Task: estimate the PBE+D3 result for the (11-20) surface of HgZnO2 (P3m1) (6.7 Å film).
Answer: ionisation energy 5.92 eV

Task: estimate the rSCAN result for an Al₂NP(11-20) slab (P3m1, #156) (thickness t = 8.6 Å).
Answer: ionisation energy 5.28 eV

Q: What does PBE give for a bct C(101) slab (I4/mmm, #139) (8.6 Å slab, dangling bonds saturated with H)?
A: The ionisation energy is 3.06 eV.

Q: What does LDA give for an ordered Cd₀.₅Hg₀.₅S₀.₅Te₀.₅(11-20) slab (R3m, #160) (thickness t = 4.4 Å)?
A: The ionisation energy is 5.66 eV.

Task: estimate the PBEsol result for the (100) surface of CaLaAlO4 (I4mm) (7.4 Å film).
Answer: ionisation energy 4.62 eV

Task: estimate the r²SCANh result for a HfSiO₄(010) slab (Cmmm, #65) (thickness t = 13.0 Å).
Answer: ionisation energy 8.14 eV

Q: What does PBE+D3(BJ) give for the (010) surface of MgSiSb2 (Pna21) (9.0 Å film)?
A: The ionisation energy is 4.79 eV.

Task: estimate the PBE result for the (10-10) surface of wurtzite GaAs (P63mc) (10.4 Å film).
Answer: ionisation energy 4.87 eV
Experimentally, GaAs (F-43m) has an ionisation energy of 5.56 eV.

Task: estimate the r2SCAN result for a sheet of BN (P-6m2) (3 layers).
Answer: ionisation energy 6.02 eV

Task: estimate the PBEsol result for an ordered Sn₀.₅Ge₀.₅Se₀.₅Te₀.₅(11-20) slab (R3m, #160) (thickness t = 6.3 Å).
Answer: ionisation energy 4.54 eV

Q: What does PBE give for a Be₃CdS₂Te₂(11-20) slab (R3m, #160) (thickness t = 9.8 Å)?
A: The ionisation energy is 5.32 eV.

Task: estimate the PBE result for an orthorhombic CsPbBr₃(010) slab (thickness t = 4.5 Å).
Answer: ionisation energy 6.40 eV
In the lab, CsPbBr3 (Pnma) shows an ionisation energy of 5.8 eV (film).

Q: What does WC give for an YScO₃(010) slab (P2₁/m, #11) (thickness t = 7.5 Å)?
A: The ionisation energy is 4.85 eV.

Task: estimate the PBEsol result for a zinc-blende AlP(110) slab (thickness t = 7.7 Å).
Answer: ionisation energy 5.79 eV

Task: estimate the HSE06@PBE result for a sheet of WSSe (R3m) (1 layer) (remark: doubtful).
Answer: ionisation energy 5.20 eV

Q: What does LDA give for a sheet of InGaSe2 (R3m) (4 layers) (remark: doubtful)?
A: The ionisation energy is 5.82 eV.

Task: estimate the r2SCAN result for a SiO₂(110) slab (C222₁, #20) (thickness t = 12.9 Å).
Answer: ionisation energy 7.11 eV
In the lab, SiO2 (amorphous) shows an ionisation energy of 9.4 eV.

Q: What does r2SCAN give for the (001) surface of BaH2 (Pnma) (11.6 Å film)?
A: The ionisation energy is 3.82 eV.

Task: estimate the PBE result for a TiO₂(001) slab (Pnma, #62) (thickness t = 9.0 Å).
Answer: ionisation energy 6.59 eV
As measured, TiO2 (P42/mnm) has an ionisation energy of 7.36 eV (single crystal, (001) face, photoelectron spectroscopy).

Task: estimate the LDA result for an YAlO₃(11-20) slab (R-3c, #167) (thickness t = 5.3 Å).
Answer: ionisation energy 6.70 eV

Q: What does PBE+D4 give for an AgHF₂(10-10) slab (R-3m, #166) (thickness t = 8.9 Å)?
A: The ionisation energy is 6.47 eV.

Q: What does rev-vdW-DF2 give for a sheet of 2H-WTe2 (P63/mmc) (2 layers)?
A: The ionisation energy is 4.83 eV.

Q: What does LDA give for an ordered Ga₀.₅Al₀.₅As₀.₅Sb₀.₅(11-20) slab (P3m1, #156) (thickness t = 4.1 Å)?
A: The ionisation energy is 5.57 eV.

Task: estimate the PBE+D3 result for a Hg₃S₂Se(010) slab (Cm, #8) (thickness t = 6.3 Å).
Answer: ionisation energy 5.50 eV